## Bi2FeAlO6 (P4/mmm), at 4.5 GPa
DFT (PBEsol) results
lattice constant a: 3.733 Å
lattice constant c: 7.529 Å
density: 9.446 g/cm³
mean distance to the nearest neighbour: 2.022 Å
shortest distance from O to its first shell of neighbours: 1.866 Å
longest distance from O to its first shell of neighbours: 1.894 Å

## Zn₅S₄Se (I-4m2)
DFT (PBEsol) results
lattice constant a: 3.830 Å
lattice constant c: 27.05 Å
density: 4.470 g/cm³
mean distance to the nearest neighbour: 2.336 Å

## WMoS₄ (R3m), (0001) plane strained biaxially by +2%
PBE+D3(BJ) results
lattice constant a: 3.217 Å
lattice constant c: 35.71 Å
density: 6.351 g/cm³
mean distance to the nearest neighbour: 2.417 Å
shortest distance from S to its first shell of neighbours: 2.413 Å
longest distance from S to its first shell of neighbours: 2.421 Å

## GeSc₂Se₂Te₂ (R3m), (0001) plane strained biaxially by +3%
rVV10 results
lattice constant a: 4.111 Å
lattice constant c: 40.51 Å
density: 4.838 g/cm³
mean distance to the nearest neighbour: 2.805 Å
shortest distance from Ge to its first shell of neighbours: 2.810 Å
longest distance from Ge to its first shell of neighbours: 2.810 Å

## rutile SnO2 (P42/mnm), +1% biaxial strain in the (001) plane
DFT (PBEsol) results
lattice constant a: 4.818 Å
lattice constant c: 3.191 Å
density: 6.755 g/cm³
mean distance to the nearest neighbour: 2.071 Å
shortest distance from O to its first shell of neighbours: 2.071 Å
longest distance from O to its first shell of neighbours: 2.087 Å
observed: unstrained SnO2 (cassiterite, P42/mnm): a = 4.73, c = 3.18 Å, density 6.95 g/cm³ (single crystal)

## TaNbC (P3m1), (11-20) plane strained biaxially by -3%
DFT (PBEsol) results
lattice constant a: 3.049 Å
lattice constant c: 4.786 Å
density: 12.02 g/cm³
mean distance to the nearest neighbour: 2.122 Å
shortest distance from Ta to its first shell of neighbours: 2.120 Å
longest distance from Ta to its first shell of neighbours: 2.174 Å

## YFeVO4 (P21/m)
PBE+U results
lattice constant a: 6.202 Å
lattice constant b: 3.515 Å
lattice constant c: 8.743 Å
β of the conventional cell: 103.9 °

## GeSnO4 (Cmmm)
DFT (PBEsol) results
lattice constant a: 6.450 Å
lattice constant b: 6.562 Å
lattice constant c: 3.060 Å
density: 6.547 g/cm³
mean distance to the nearest neighbour: 1.929 Å
shortest distance from Sn to its first shell of neighbours: 2.036 Å

## Mn₂CuAuIn₈ (P422), +1% uniaxial strain parallel to [110]
DFT (PBE) results
lattice constant a: 6.801 Å
lattice constant c: 5.570 Å
density: 8.308 g/cm³
mean distance to the nearest neighbour: 2.824 Å
shortest distance from Mn to its first shell of neighbours: 2.785 Å
longest distance from Mn to its first shell of neighbours: 2.941 Å

## SnSiO₄ (C2/m), (100) plane strained biaxially by -1%
DFT (PBEsol) results
lattice constant a: 12.14 Å
lattice constant b: 5.747 Å
lattice constant c: 8.050 Å
density: 3.081 g/cm³
mean distance to the nearest neighbour: 1.695 Å
shortest distance from Sn to its first shell of neighbours: 1.914 Å

## Ni₃Sn₂Sb₂ (C2/m)
DFT (PBEsol) results
lattice constant a: 12.10 Å
lattice constant b: 4.022 Å
lattice constant c: 5.301 Å
density: 8.772 g/cm³
mean distance to the nearest neighbour: 2.575 Å
β of the conventional cell: 105.4 °

## Si₆GeC₅ (P31m)
DFT (r2SCAN) results
lattice constant a: 5.556 Å
lattice constant c: 5.276 Å
density: 3.546 g/cm³
mean distance to the nearest neighbour: 1.938 Å
shortest distance from Si to its first shell of neighbours: 1.877 Å
longest distance from Si to its first shell of neighbours: 1.973 Å

## ZnBi (Pbca)
DFT (PBEsol) results
lattice constant a: 6.379 Å
lattice constant b: 7.946 Å
lattice constant c: 8.294 Å
density: 8.670 g/cm³
mean distance to the nearest neighbour: 2.686 Å
shortest distance from Bi to its first shell of neighbours: 2.730 Å

## Ti₅Pt₅Ge₃Si₂ (R3m), (0001) plane strained biaxially by -1.2%
DFT (PBEsol) results
lattice constant a: 4.111 Å
lattice constant c: 51.51 Å
density: 9.838 g/cm³
mean distance to the nearest neighbour: 2.525 Å
shortest distance from Ti to its first shell of neighbours: 2.508 Å
longest distance from Ti to its first shell of neighbours: 2.601 Å

## LaCrGe₂ (Cmcm)
DFT (PBEsol) results
lattice constant a: 4.432 Å
lattice constant b: 17.00 Å
lattice constant c: 4.401 Å
density: 6.734 g/cm³
mean distance to the nearest neighbour: 2.662 Å
shortest distance from Cr to its first shell of neighbours: 2.448 Å

## Ga2NP (P-4m2)
DFT (PBEsol) results
lattice constant a: 3.523 Å
lattice constant c: 4.954 Å
density: 4.981 g/cm³
mean distance to the nearest neighbour: 2.099 Å

## BeZnO₂ (P3m1)
DFT (PBE) results
lattice constant a: 2.981 Å
lattice constant c: 15.00 Å
density: 4.593 g/cm³
mean distance to the nearest neighbour: 1.762 Å

## Pb₃STe₂ (I4/mmm), -2.4% uniaxial strain parallel to [001]
DFT (PBEsol) results
lattice constant a: 4.458 Å
lattice constant c: 18.31 Å
density: 8.295 g/cm³
mean distance to the nearest neighbour: 2.985 Å
shortest distance from Te to its first shell of neighbours: 3.115 Å
longest distance from Te to its first shell of neighbours: 3.183 Å

## EuPbS₂ (R-3m), (0001) plane strained biaxially by -4.5%
DFT (PBE) results
lattice constant a: 4.024 Å
lattice constant c: 21.54 Å
density: 6.980 g/cm³
mean distance to the nearest neighbour: 2.911 Å
shortest distance from Eu to its first shell of neighbours: 2.885 Å
longest distance from Eu to its first shell of neighbours: 2.885 Å

## Y₃In₃AlGaN₈ (Cm), +2.4% uniaxial strain parallel to [001]
DFT-LDA results
lattice constant a: 21.05 Å
lattice constant b: 3.224 Å
lattice constant c: 5.788 Å
density: 6.974 g/cm³
mean distance to the nearest neighbour: 2.217 Å
shortest distance from Al to its first shell of neighbours: 2.009 Å

## In₈Te₃Se₂S₃ (P4mm)
DFT (PBE) results
lattice constant a: 3.623 Å
lattice constant c: 30.93 Å
density: 6.362 g/cm³
mean distance to the nearest neighbour: 3.083 Å

## VSnSe₄ (P-3m1)
PBE+D3(BJ) results
lattice constant a: 3.648 Å
lattice constant c: 11.63 Å
density: 6.014 g/cm³
mean distance to the nearest neighbour: 2.612 Å
shortest distance from V to its first shell of neighbours: 2.545 Å
longest distance from V to its first shell of neighbours: 2.545 Å

## trigonal Se (P3221), at 0.5 GPa
PBE+D3(BJ) results
lattice constant a: 4.016 Å
lattice constant c: 5.142 Å
density: 5.477 g/cm³
mean distance to the nearest neighbour: 2.449 Å
shortest distance from Se to its first shell of neighbours: 2.449 Å
longest distance from Se to its first shell of neighbours: 2.449 Å
observed: Se (P3121) at ambient pressure: a = 4.366, c = 4.954 Å (powder, X-ray diffraction reference card), density 4.809 g/cm³ (299 K)

## NbCrAlC (P-6m2), (11-20) plane strained biaxially by +2.4%
DFT (r2SCAN) results
lattice constant a: 3.035 Å
lattice constant c: 13.56 Å
density: 5.758 g/cm³
mean distance to the nearest neighbour: 2.239 Å
shortest distance from Nb to its first shell of neighbours: 2.186 Å
longest distance from Nb to its first shell of neighbours: 2.210 Å

## Mg3Cd4SeTe6 (Cm)
DFT (PBEsol) results
lattice constant a: 15.02 Å
lattice constant b: 4.541 Å
lattice constant c: 13.56 Å
density: 4.933 g/cm³
mean distance to the nearest neighbour: 2.739 Å
β of the conventional cell: 95.69 °

## zircon-type ScPO4 (I41/amd), -0.75% uniaxial strain along [110]
DFT (PBEsol) results
lattice constant a: 6.575 Å
lattice constant c: 5.793 Å
density: 3.712 g/cm³
mean distance to the nearest neighbour: 1.645 Å
shortest distance from O to its first shell of neighbours: 1.545 Å
longest distance from O to its first shell of neighbours: 1.545 Å
observed: unstrained ScPO4 (tetragonal, I41/amd): a = 6.578, c = 5.79 Å, density 3.7 g/cm³

## MnFeNi (Cm), -0.75% uniaxial strain parallel to [010]
DFT (PBE) results
lattice constant a: 4.338 Å
lattice constant b: 2.482 Å
lattice constant c: 6.103 Å
density: 8.565 g/cm³
mean distance to the nearest neighbour: 2.446 Å
shortest distance from Fe to its first shell of neighbours: 2.427 Å

## W₃MoSi₈ (C2/m)
DFT (PBEsol) results
lattice constant a: 9.044 Å
lattice constant b: 9.062 Å
lattice constant c: 4.522 Å
density: 9.014 g/cm³
mean distance to the nearest neighbour: 2.595 Å
β of the conventional cell: 119.9 °

## Sc₃Al₂N₅ (C2/m), (100) plane strained biaxially by +1.5%
DFT (r2SCAN) results
lattice constant a: 10.21 Å
lattice constant b: 3.126 Å
lattice constant c: 7.641 Å
density: 4.094 g/cm³
mean distance to the nearest neighbour: 2.086 Å
shortest distance from N to its first shell of neighbours: 2.045 Å

## Ga2Al2P3As (Cm)
DFT (PBE) results
lattice constant a: 14.60 Å
lattice constant b: 3.925 Å
lattice constant c: 6.796 Å
density: 3.482 g/cm³
mean distance to the nearest neighbour: 2.395 Å
β of the conventional cell: 117.8 °

## YGa2Al3N6 (P3m1), +1% biaxial strain in the (11-20) plane
DFT (PBE) results
lattice constant a: 3.272 Å
lattice constant c: 16.09 Å
density: 4.415 g/cm³
mean distance to the nearest neighbour: 1.959 Å
shortest distance from Ga to its first shell of neighbours: 1.987 Å
longest distance from Ga to its first shell of neighbours: 2.004 Å

## ReSSe (P-3m1)
r2SCAN+D3(BJ) results
lattice constant a: 3.215 Å
lattice constant c: 12.54 Å
density: 8.792 g/cm³
mean distance to the nearest neighbour: 2.427 Å
shortest distance from S to its first shell of neighbours: 2.358 Å
longest distance from S to its first shell of neighbours: 2.358 Å